- CoFe, film with its surfaces parallel to the (110) planes, thickness ~10 Å, Ti replacing the outermost Fe atoms: PBE work function 4.2 eV
- In3P2As(1 0 0) slab (#139), 3.9 Å thick layer: r²SCAN work function 4.7 eV
- Sc2Co (I4/mcm), (101) surface, 10.5 Å film: PBE work function 3.4 eV
- SnSSe, Cl substituting for S in a sheet, 8.33% Cl: PBEsol (remark: doubtful: the k-mesh, or the interpolation on it, may be too coarse) work function 5.4 eV
- BiPd(11-20) slab (#194), 10.7 Å thick layer: PW91 work function 4.3 eV
- rock-salt ZrN (Fm-3m), (110) surface, 4.8 Å film: PBEsol work function 3.2 eV [experiment: ZrN (Fm-3m): work function 3.9 eV]
- CsCl-type MgPd(1 1 0) slab (#221), 4.5 Å thick layer: PBEsol work function 3.6 eV
- TiWMoNi(1 1 0) slab (#216), 4.4 Å thick layer: PBE work function 4.3 eV
- CoPtNi2Si4(1 0 0) slab (#11), 7.7 Å thick layer: r²SCAN+rVV10 work function 5.2 eV
- body-centered cubic Mo(1 1 0) slab, 13.4 Å thick layer: PBE work function 4.5 eV [experiment: work function 4.95 eV ((110) face)]
- MoReS4 (C2/m), sheet, 1 layer: PBE work function 4.5 eV
- TiTaGe2Si2(1 0 0) slab (#5), 8.5 Å thick layer: r²SCAN work function 4.3 eV
- ordered RuGe0.5Si0.5(0 0 1) slab (#4), 14.3 Å thick layer: optB86b-vdW work function 4.7 eV
- hexagonal MnCoGe(11-20) slab, 6.1 Å thick layer: PBEsol work function 4.6 eV
- NiAs-type NiS(10-10) slab, 5.9 Å thick layer: LDA work function 5.6 eV
- ZrTiSi4 (Amm2), (010) surface, 7.2 Å film: LDA work function 4.3 eV
- HfTiN2 (C2/m), (010) surface, 4.6 Å film: PBE work function 3.4 eV
- NbCoTe2 (#14), nanosheet, number of layers: 2: PBE+D3(BJ) work function 4.4 eV
- body-centered cubic V(1 1 0) slab, 12.6 Å thick layer: PBE work function 4.8 eV [experiment: V (Im-3m): work function 4.1 eV]
- Ti3Sn(1 1 1) slab (#221), 9.6 Å thick layer: LDA work function 4.6 eV
- MoSi3C4(11-20) slab (#156), 4.7 Å thick layer: PBE work function 4.8 eV
- B19′ NiTi(0 1 0) slab, 11.9 Å thick layer: r²SCAN+rVV10 work function 4.5 eV
- LaTiGe2(0 0 1) slab (#63), 10.4 Å thick layer: r²SCAN work function 3.5 eV
- Cu3Al4(1 0 0) slab (#12), 17.4 Å thick layer: r²SCAN work function 4.4 eV
- NiAs-type ScTe(10-10) slab, 14.0 Å thick layer: PBE work function 3.7 eV
- ZrTiSi2 (P21/m), (010) surface, 5.5 Å film: LDA work function 4.1 eV
- ordered NiGe0.5Si0.5(0 1 0) slab (#26), 11.3 Å thick layer: r²SCAN work function 4.4 eV
- SiSSe, iodine-on-selenium substitution (I_{Se}) in a sheet, 1 of 12 replaced: PBE (remark: doubtful) work function 5.3 eV
- ordered Ta0.6Nb0.4(0 0 1) slab (#12), 15.4 Å thick layer: PBEsol work function 3.4 eV
- BaNiS2(1 0 0) slab (#129), 8.8 Å thick layer: PBEsol work function 4.0 eV
- hexagonal close-packed Ru(11-20) slab, 5.4 Å thick layer: PBEsol work function 4.3 eV [experiment: Ru (hexagonal close packed, P63/mmc): work function 4.71 eV]
- FeNiB2(1 0 0) slab (#31), 4.6 Å thick layer: RPBE (remark: doubtful) work function 4.8 eV